First-principles data

Compound & Symmetry & Functional & E_f [eV atom⁻¹] & observed \\
\hline
orthorhombic Sr4Zn3Ge & #25 & r²SCAN & -0.3 & - \\
monoclinic KAuCl4 (potassium tetrachloroaurate(III)) & #14 & r²SCAN+rVV10 & -1.2 & formation enthalpy -609 kJ/mol, or -1.052 eV/atom (isoperibol solution calorimetry) \\
tetragonal Y5Ir4Ag & #123 & r²SCAN & -0.8 & - \\
triclinic UNpGa & #2 & r²SCAN & -0.2 & - \\
Fe3Ni3Si2 & Pmmm & r²SCAN & -0.3 & - \\
MgPt12B4 & Im-3 & r²SCAN & -0.3 & - \\
tetragonal Fe4CoAl & #123 & r²SCAN & -0.1 & - \\
triclinic GeClF & #1 & r²SCAN+rVV10 & -1.6 & - \\
cubic ScRuPtAl & #216 & r²SCAN & -1.0 & - \\
Ca2MgPd5Zn2 & P4/mbm & r²SCAN & -0.7 & - \\
monoclinic Y5HfSb6 & #12 & r²SCAN+rVV10 & -1.3 & - \\
hexagonal Ag3Au12In & #187 & r²SCAN & -0.1 & - \\
tetragonal CsAmS4 & #125 & r²SCAN+rVV10 & -1.3 & - \\
triclinic NiV3(PO4)6 & #1 & r²SCAN+U & -2.2 & - \\
triclinic C10H10F2S2 & #2 & r²SCAN+rVV10 & -0.2 & - \\
monoclinic C15H11Br2N3Zn & #15 & r²SCAN+rVV10 & -0.1 & - \\
monoclinic Ca3CoGa3 & #12 & r²SCAN & -0.4 & - \\
Co4Al5Si & C2/m & r²SCAN & -0.4 & - \\
GaICl & C2/m & r²SCAN+rVV10 & -0.9 & - \\
monoclinic Ga2VI8 & #12 & r²SCAN+U+rVV10 & -0.6 & - \\
rhombohedral Ni3Co3Te8 & #166 & r²SCAN & -0.2 & - \\
tetragonal Ba2La2Sb2O & #139 & r²SCAN+rVV10 & -1.8 & - \\
tetragonal CaSc2Ni3 & #123 & r²SCAN & -0.3 & - \\
SrZn6Si2 & P4/mmm & r²SCAN & -0.1 & - \\
monoclinic Ba3Sb2O6 & #12 & r²SCAN & -2.3 & - \\
tetragonal Y2Pd3AgAl4 & #115 & r²SCAN & -0.8 & - \\
monoclinic Au6ZnSn & #12 & r²SCAN & 0.0 & - \\
rhombohedral Mg4CuAg2 & #166 & r²SCAN & -0.1 & - \\
monoclinic CaMg2In8 & #12 & r²SCAN & -0.2 & - \\
Zr2CoIrBi2 & Pm & r²SCAN & -0.6 & - \\
orthorhombic Ta4BC2 & #63 & r²SCAN & -0.7 & - \\
monoclinic K3Ag2ZnF9 & #12 & r²SCAN & -2.3 & - \\